{"formula": "In2Au", "sg": "Pnma", "case": "(100) in-plane biaxial strain of -1.6%", "xc": "DFT (PBEsol)", "mean atomic volume [A^3/atom]": 21.6, "expt.": "unstrained In2Au (Fm-3m): volume = 22.91 Å³/atom (diffraction)"}